Formula; Space group; System; Functional; Remark; Result; measured
Pb₃Si₃N₈; P6̄, #174; -; PET-OMat-S (machine-learned potential); -; E_f 0.09 eV atom⁻¹; -
NiO (nickelous oxide); Fm3̄m, #225; -; PBEsol; doubtful; "D(E) averaged from about 0.2 eV below to about 0.2 eV above EF 0.910 states/eV per atom; average vF 4.233 10⁵ m/s"; -
HfTi₂Ta₂N₅; R3m, #160; -; MACE-MPA-0 (machine-learned potential); -; frequency of the lowest Γ-point optical mode (negative values denote imaginary frequencies) 24.65 1/cm; -
W₃TaSi₈; P2/m, #10; -; PBEsol; -; E_f -0.45 eV atom⁻¹; -
Bi₅Sb₃Te₁₂; Pm, #6; -; r²SCAN; -; "theoretical density 6.696 g/cc; mean distance to the closest neighbouring atom 2.933 Å; lattice parameter a 12.28 Å; b lattice parameter 4.334 Å; c-axis length 13.71 Å; angle β between the conventional lattice vectors a and c 90.01 deg"; -
TaWS₄; -; two-dimensional crystal, +3% biaxial strain in its plane; PBEsol; -; "mean distance to the closest neighbouring atom 2.434 Å; thickness t measured between outermost atomic centres 3.057 Å; minimum first-shell coordination distance d_min of S 2.426 Å; maximum first-shell bond length around sulfur 2.484 Å"; -
WNCl; -; two-dimensional crystal; PBEsol; -; D(E) averaged from about 0.2 eV below to about 0.2 eV above EF 0.455 states/eV per atom; -
As₃Ga₂AlN₆; Cm, #8; -; SevenNet-l3i5+D3(BJ) (machine-learned potential); -; frequency of the lowest Γ-point optical mode (negative values denote imaginary frequencies) 88.58 1/cm; -
FeCo₂; R3m, #160; -; PBEsol; -; "lattice parameter a 4.559 Å; c-axis length 11.03 Å; theoretical density 8.721 g/cc; mean distance to the closest neighbouring atom 2.387 Å; minimum first-shell coordination distance d_min of Fe 2.258 Å; maximum first-shell bond length around iron 2.788 Å"; -
Cd₄Zn₂SeS₅; P3m1, #156; -; PBE; doubtful: it includes the strain energy of another functional's geometry; E_f -0.64 eV atom⁻¹; -
In₂Al₄PAs₅; Cm, #8; -; PBEsol; -; V/N 24.1 A^3/atom; -
SrYMg4; P63mc; -; PBEsol; -; "theoretical density 2.743 g/cc; mean distance to the closest neighbouring atom 3.218 Å; lattice parameter a 6.209 Å; c-axis length 9.929 Å; avg. NN distance at the Y site (16 neighbors) 3.652 Å"; -
rammelsbergite (nickel diarsenide); -; -; PBE; -; V/N 16.7 A^3/atom; volume = 16.29 Å³/atom (diffraction)
Bi₂S₂Te; I4₁md, #109; -; PET-MAD-S 1.6 (machine-learned potential); without LO-TO splitting; highest-frequency Γ mode without LO–TO splitting 313 1/cm; -
Zn2SeTe; P3m1; -; PBE; -; calculated minimum direct band gap 0.483 eV; ZnSe0.5Te0.5 (alloy, F-43m): band gap = 2.12 eV
natrite (disodium carbonate); -; +3.6% biaxial strain in the (100) plane; MACE-MPA-0 (machine-learned potential); -; "elastic strain energy 8.339 meV/atom; average in-plane stress (tensile positive) 2.858 GPa"; -
PtAu₃Bi₂Sn₂; P3m1, #156; at 0.5 GPa; PBE; -; density of states at the Fermi energy 0.438 states/eV per atom; -
Pb₄SnS₄Te; R3m, #160; -; PBE; -; calculated VBM–CBM gap 0.23 eV; -
ordered InP₀.₅As₀.₅; P3m1, #156; -1% uniaxial strain along [0001]; PW91; -; calculated minimum direct band gap 0.164 eV; -
SrTiO₃ (strontium titanium trioxide); P4mm, #99; -; GW (G0W0 from LDA); -; calculated minimum direct band gap 3.869 eV; SrTiO3 (cubic perovskite): smallest direct gap = 3.75 eV (Γ-Γ)
Cs₂MoNaF₆; Fm3̄m, #225; +2.4% biaxial strain in the (111) plane; PET-OMat-S (machine-learned potential); -; V/N 19.0 A^3/atom; -
TiMoN₂; P6₃/mmc, #194; -; PBE; -; "lattice parameter a 2.861 Å; c-axis length 11.18 Å; theoretical density 7.200 g/cc; mean distance to the closest neighbouring atom 2.155 Å"; -
Pb2SnTiO6; P4/mmm; -; PBE; -; calculated minimum direct band gap 1.863 eV; -
ordered RuGe₀.₂₅Si₀.₇₅; R3, #146; +1% biaxial strain in the (0001) plane; PBEsol; -; out-of-plane strain ε⊥ for the (0001) orientation -0.654 %; -